{"formula": "InGa2AlSb4", "sg": "P-42m", "xc": "PET-MAD-S 1.6 (machine-learned potential)", "G_VRH [GPa]": 24.67, "modulus of elasticity (Hill average) [GPa]": 62.88, "C11 [GPa]": 68.08, "C12 [GPa]": 35.02, "C13 [GPa]": 35.51, "C33 [GPa]": 70.25}
{"formula": "BaCdOS", "sg": "P63mc", "xc": "PBEsol+U", "G_VRH [GPa]": 22.05, "modulus of elasticity (Hill average) [GPa]": 58.55, "C11 [GPa]": 95.93, "C12 [GPa]": 51.35, "C13 [GPa]": 41.65}
{"formula": "LiAgIn2Se4", "sg": "I-4", "xc": "MACE-MPA-0+D3(BJ) (machine-learned potential)", "G_VRH [GPa]": 12.55, "modulus of elasticity (Hill average) [GPa]": 34.21, "C11 [GPa]": 51.26, "C12 [GPa]": 35.87, "C13 [GPa]": 38.11, "C33 [GPa]": 49.25}
{"formula": "HfZrNbN3", "sg": "P-6m2", "xc": "PET-MAD-S 1.6 (machine-learned potential)", "G_VRH [GPa]": 177.8, "modulus of elasticity (Hill average) [GPa]": 427.2, "C11 [GPa]": 486.3, "C12 [GPa]": 130.2, "C13 [GPa]": 91.96, "C33 [GPa]": 542.0}
{"formula": "BaCaIr2N2", "sg": "P-4m2", "xc": "PET-MAD-S 1.6 (machine-learned potential)", "G_VRH [GPa]": 44.22, "modulus of elasticity (Hill average) [GPa]": 117.5, "C11 [GPa]": 371.6, "C12 [GPa]": 47.09, "C13 [GPa]": 61.88, "C33 [GPa]": 106.1}
{"formula": "CaMgPtGe2", "sg": "I-4m2", "xc": "PET-OMat-S (machine-learned potential)", "G_VRH [GPa]": 35.32, "modulus of elasticity (Hill average) [GPa]": 91.37, "C11 [GPa]": 108.3, "C12 [GPa]": 43.86, "C13 [GPa]": 56.82, "C33 [GPa]": 142.4}
{"formula": "Sr2Mg3AsP7", "sg": "Cm", "xc": "PET-OMAD-S (machine-learned potential)", "G_VRH [GPa]": 36.57, "modulus of elasticity (Hill average) [GPa]": 90.12, "highest Gamma-point phonon wavenumber of the calculated cell [1/cm]": 485.9, "alloy formation enthalpy from the Cm parent compounds Sr5AsP7 and Mg5AsP7 [meV per atom]": 4.43, "Hill-averaged Poisson ratio": 0.232, "longitudinal acoustic velocity (polycrystalline average) [km/s]": 5.632}
{"formula": "RbAg3Te2", "sg": "P-3m1", "xc": "MACE-MPA-0 (machine-learned potential)", "remark": "doubtful: it relaxed to a cell whose proportions differ from the given one's by over 8%", "G_VRH [GPa]": 6.23, "modulus of elasticity (Hill average) [GPa]": 15.85, "C11 [GPa]": 21.69, "C12 [GPa]": 8.37, "C13 [GPa]": 8.08, "C33 [GPa]": 14.05}
{"formula": "In2Al4P3As3", "sg": "P3m1", "xc": "PET-OMAD-S (machine-learned potential)", "G_VRH [GPa]": 34.25, "modulus of elasticity (Hill average) [GPa]": 88.19, "C11 [GPa]": 118.7, "C12 [GPa]": 52.08, "C13 [GPa]": 35.30, "C33 [GPa]": 140.0}
{"formula": "Cu3CdZn2S6", "sg": "P3m1", "xc": "MACE-MPA-0 (machine-learned potential)", "G_VRH [GPa]": 21.46, "modulus of elasticity (Hill average) [GPa]": 58.12, "C11 [GPa]": 99.82, "C12 [GPa]": 55.01, "C13 [GPa]": 43.31, "C33 [GPa]": 114.5}
{"formula": "Mg4SO3", "sg": "Amm2", "xc": "MACE-MPA-0 (machine-learned potential)", "G_VRH [GPa]": 24.64, "modulus of elasticity (Hill average) [GPa]": 66.33, "highest Gamma-point phonon wavenumber of the calculated cell [1/cm]": 512.1, "alloy formation enthalpy from the P42/mnm parent compounds MgS and MgO [meV per atom]": 142.7, "Hill-averaged Poisson ratio": 0.346, "longitudinal acoustic velocity (polycrystalline average) [km/s]": 6.545}
{"formula": "InGa2Al2P5", "sg": "Imm2", "xc": "GFN1-xTB (tight binding)", "G_VRH [GPa]": 35.04, "modulus of elasticity (Hill average) [GPa]": 90.34, "Hill-averaged Poisson ratio": 0.289, "hardness (Vickers, empirical estimate) [GPa]": 5.291, "longitudinal acoustic velocity (polycrystalline average) [km/s]": 5.895, "isotropic aggregate VS [km/s]": 3.211}
{"formula": "SrIr2O6", "sg": "P-31m", "xc": "r²SCAN", "remark": "doubtful", "G_VRH [GPa]": 38.11, "modulus of elasticity (Hill average) [GPa]": 101.8, "C11 [GPa]": 221.3, "C12 [GPa]": 140.7, "C13 [GPa]": 63.60, "C33 [GPa]": 94.20}
{"formula": "half-Heusler LiCaP", "xc": "GGA-PBEsol", "G_VRH [GPa]": 20.18, "modulus of elasticity (Hill average) [GPa]": 52.52, "C11 [GPa]": 87.22, "C12 [GPa]": 22.53, "C44 [GPa]": 14.57}
{"formula": "LaAuSb", "sg": "P63mc", "xc": "MACE-MPA-0 (machine-learned potential)", "G_VRH [GPa]": 24.80, "modulus of elasticity (Hill average) [GPa]": 64.01, "C11 [GPa]": 99.06, "C12 [GPa]": 48.26, "C13 [GPa]": 34.50, "C33 [GPa]": 54.75}
{"formula": "La2Cu2GeSn", "sg": "P-6m2", "xc": "HSE", "G_VRH [GPa]": 45.97, "modulus of elasticity (Hill average) [GPa]": 114.0, "C11 [GPa]": 152.3, "C12 [GPa]": 47.72, "C13 [GPa]": 46.17, "C33 [GPa]": 92.84}
{"formula": "La2CuGe", "sg": "Fm-3m", "xc": "SevenNet-l3i5 (machine-learned potential)", "G_VRH [GPa]": 16.36, "modulus of elasticity (Hill average) [GPa]": 44.97, "C11 [GPa]": 73.72, "C12 [GPa]": 52.85, "C44 [GPa]": 22.11, "Hill-averaged Poisson ratio": 0.375}
{"formula": "Ga4PNSb2", "sg": "Amm2", "xc": "PET-OMat-S (machine-learned potential)", "G_VRH [GPa]": 25.45, "modulus of elasticity (Hill average) [GPa]": 66.84, "Hill-averaged Poisson ratio": 0.313, "hardness (Vickers, empirical estimate) [GPa]": 3.843, "longitudinal acoustic velocity (polycrystalline average) [km/s]": 4.221, "isotropic aggregate VS [km/s]": 2.202}
{"formula": "Fr2PI3Br2", "sg": "Cm", "xc": "PBE0", "G_VRH [GPa]": 3.69, "modulus of elasticity (Hill average) [GPa]": 9.33, "highest Gamma-point phonon wavenumber of the calculated cell [1/cm]": 381.2, "alloy formation enthalpy from the I4mm parent compounds Fr2PBr5 and Fr2PI5 [meV per atom]": 3.724, "Hill-averaged Poisson ratio": 0.265, "longitudinal acoustic velocity (polycrystalline average) [km/s]": 1.627}
{"formula": "Cs2Rb2OIBr", "sg": "I4mm", "xc": "GGA-PBEsol", "G_VRH [GPa]": 4.99, "modulus of elasticity (Hill average) [GPa]": 13.07, "highest Gamma-point phonon wavenumber of the calculated cell [1/cm]": 238.0, "alloy formation enthalpy from the I4/mmm parent compounds Cs2Rb2OBr2 and Cs2Rb2OI2 [meV per atom]": 2.489, "Hill-averaged Poisson ratio": 0.310, "longitudinal acoustic velocity (polycrystalline average) [km/s]": 2.150}
{"formula": "AgAl5", "sg": "P-1", "xc": "EAM (force field)", "G_VRH [GPa]": 27.21, "modulus of elasticity (Hill average) [GPa]": 74.20, "Hill-averaged Poisson ratio": 0.364, "longitudinal acoustic velocity (polycrystalline average) [km/s]": 5.611, "isotropic aggregate VS [km/s]": 2.596, "θD^el [K]": 341.0}
{"formula": "BaRh2Mg3", "sg": "P6/mmm", "xc": "SevenNet-0 (machine-learned potential)", "remark": "doubtful: it relaxed to a cell whose proportions differ from the given one's by over 8%", "G_VRH [GPa]": 24.53, "modulus of elasticity (Hill average) [GPa]": 65.18, "C11 [GPa]": 81.22, "C12 [GPa]": 40.74, "C13 [GPa]": 61.58, "C33 [GPa]": 102.3}
{"formula": "perovskite potassium magnesium trifluoride", "sg": "Pm-3m", "xc": "GGA-PBEsol", "G_VRH [GPa]": 46.99, "modulus of elasticity (Hill average) [GPa]": 116.0, "C11 [GPa]": 138.9, "C12 [GPa]": 39.66, "C44 [GPa]": 45.32, "highest Gamma-point phonon wavenumber of the calculated cell [1/cm]": 496.6, "experiment": "shear modulus = 47 GPa (cubic perovskite), C11 = 138 GPa, C12 = 43.6 GPa, C44 = 50 GPa (298 K, ultrasonic pulse superposition)"}
{"formula": "CdZn4S4Te", "sg": "R3m", "xc": "Stillinger-Weber (force field)", "G_VRH [GPa]": 37.55, "modulus of elasticity (Hill average) [GPa]": 99.75, "C11 [GPa]": 170.2, "C12 [GPa]": 80.15, "C13 [GPa]": 62.10, "C33 [GPa]": 133.0}
{"formula": "CsPdO6Cl", "sg": "P312", "xc": "GGA-PBEsol", "G_VRH [GPa]": 26.85, "modulus of elasticity (Hill average) [GPa]": 70.30, "C11 [GPa]": 165.0, "C12 [GPa]": 72.74, "C13 [GPa]": 19.46}
{"formula": "Sc5In3N8", "sg": "Immm", "xc": "PET-OMAD-S (machine-learned potential)", "G_VRH [GPa]": 122.5, "modulus of elasticity (Hill average) [GPa]": 301.9, "Hill-averaged Poisson ratio": 0.232, "longitudinal acoustic velocity (polycrystalline average) [km/s]": 7.622, "isotropic aggregate VS [km/s]": 4.503, "θD^el [K]": 654.2}
{"formula": "AlGaSTe2", "sg": "Cc", "xc": "MACE-MPA-0 (machine-learned potential)", "G_VRH [GPa]": 14.78, "modulus of elasticity (Hill average) [GPa]": 36.39, "highest Gamma-point phonon wavenumber of the calculated cell [1/cm]": 441.4, "alloy formation enthalpy from the Imm2 parent compounds Ga2STe2 and Al2STe2 [meV per atom]": 2.573, "Hill-averaged Poisson ratio": 0.231, "longitudinal acoustic velocity (polycrystalline average) [km/s]": 3.160}
{"formula": "ordered IrSi1.5Ge0.5", "sg": "Pm", "xc": "PET-OMat-S (machine-learned potential)", "G_VRH [GPa]": 68.83, "modulus of elasticity (Hill average) [GPa]": 180.4, "highest Gamma-point phonon wavenumber of the calculated cell [1/cm]": 444.4, "alloy formation enthalpy from the Pnnm parent compounds IrGe2 and IrSi2 [meV per atom]": 1.579, "Hill-averaged Poisson ratio": 0.310, "longitudinal acoustic velocity (polycrystalline average) [km/s]": 5.192}
{"formula": "NbRu2Pt", "sg": "P4/mmm", "xc": "PET-MAD-S 1.6 (machine-learned potential)", "G_VRH [GPa]": 146.9, "modulus of elasticity (Hill average) [GPa]": 368.7, "C11 [GPa]": 391.5, "C12 [GPa]": 172.4, "C13 [GPa]": 189.1, "C33 [GPa]": 369.7}
{"formula": "Cu2AlGaTe4", "sg": "I-4", "xc": "PET-OMAD-S (machine-learned potential)", "G_VRH [GPa]": 21.85, "modulus of elasticity (Hill average) [GPa]": 57.80, "highest Gamma-point phonon wavenumber of the calculated cell [1/cm]": 297.4, "alloy formation enthalpy from the I-42d parent compounds CuAlTe2 and CuGaTe2 [meV per atom]": 0.726, "Hill-averaged Poisson ratio": 0.323, "longitudinal acoustic velocity (polycrystalline average) [km/s]": 3.844}
{"formula": "TiNbMo2", "sg": "Pm", "xc": "PET-OMat-S (machine-learned potential)", "G_VRH [GPa]": 45.55, "modulus of elasticity (Hill average) [GPa]": 126.4, "Hill-averaged Poisson ratio": 0.387, "longitudinal acoustic velocity (polycrystalline average) [km/s]": 5.432, "isotropic aggregate VS [km/s]": 2.332, "θD^el [K]": 308.2}
{"formula": "Mg4Pt3AuSb4", "sg": "P-43m", "xc": "GGA-PBEsol", "G_VRH [GPa]": 37.38, "modulus of elasticity (Hill average) [GPa]": 99.13, "highest Gamma-point phonon wavenumber of the calculated cell [1/cm]": 247.6, "Hill-averaged Poisson ratio": 0.326, "longitudinal acoustic velocity (polycrystalline average) [km/s]": 4.012, "isotropic aggregate VS [km/s]": 2.038}